Simulation summary

formula & space group & case & functional & remark & result & experiment \\
\hline
monoclinic SnGeSiN₄(010) surface & P2₁/m, #11 & 6.3 Å thick & DFT-PBE & - & surface energy σ 1.66 J m⁻² & - \\
In4P3As & P1 & Pb substituting for In (site 1 of 4), 1 in 16 & PBE+rVV10L & doubtful & total spin magnetic moment of the cell 0.297 Bohr magnetons; largest local magnetic moment (spin contribution) 0.026 Bohr magnetons & - \\
orthorhombic Ni₂AlSb(110) surface & Pmm2, #25 & 4.8 Å thick & PET-OMat-S (machine-learned potential) & - & surface energy σ 0.56 J m⁻² & - \\
CuGaSSe & Cc & - & DFT-PBEsol & - & average volume per atom 19.8 A^3/atom & - \\
orthorhombic TiVGe₄ & F222, #22 & - & DFT-PBE & - & average volume per atom 15.5 A^3/atom & - \\
tetragonal bismuth oxyselenide & I4/mmm, #139 & Hf replacing Bi, substitution level 1/10 & DFT-PBE & - & a 3.934 Å; unit-cell edge length c 12.20 Å; average of the 4 shortest interatomic distances from the doping site 2.079 Å; atomic volume change ΔΩ/Ω0 -1.308 % & - \\
SnGe3 & Pmn21 & (100) surface, 8.4 Å film, hydrogen-capped & DFT-PBEsol & - & electron affinity χ 3.57 eV & - \\
wurtzite InP & P63mc & (11-20) surface, 8.4 Å film & HSE06@PBE & - & theoretical direct gap Eg,dir 2.124 eV & InP (P63mc): band gap = 1.42 eV (nanostructure, 300 K, photoluminescence) \\
monoclinic GeSiP₂ & Cm, #8 & - & BLYP & - & DOS within ~0.2 eV of EF 0.196 states/eV per atom; mean Fermi velocity ⟨vF⟩ 12.80 10⁵ m/s & - \\
monoclinic WGeSi(100) surface & C2/m, #12 & 4.1 Å thick & PET-OMAD-S (machine-learned potential) & - & surface energy σ 1.96 J m⁻² & - \\
Ti4Al3Si5 & Cm & - & DFT-PBE & doubtful: it includes the strain energy of another functional's geometry & alloy formation enthalpy from the Cmcm parent compounds TiSi₂ and TiAl₂ -11.11 meV per atom & - \\
ScInSb₂Te₆ & - & two-dimensional crystal & HSEsol & doubtful & valence band maximum below the vacuum level 5.25 eV & - \\